Compound & Symmetry & System & Method & Remark & Result & measured \\
\hline
FeNaO$_2$ & C2/m & (100)-plane biaxial strain: -0.5% & SCAN & - & net moment 0.00 μB/atom & unstrained FeNaO2 (R-3m): saturation moment per atom 1.25 μB (in a saturating field, pulsed-field magnetization to 25 T) \\
Cu$_3$O$_4$V & I$\bar{4}$2m & - & MACE-MPA-0+D3(BJ) (machine-learned potential) & - & volume 11.9 Å³/atom & - \\
HfPtS4 & P2/m & - & DFT (PBE) & - & mean electron mass 0.44 m_e & - \\
ClSbSr$_2$ & P3m1 & - & DFT (PBEsol) & doubtful & hole mass (harmonic mean over directions) 0.915 m_e & - \\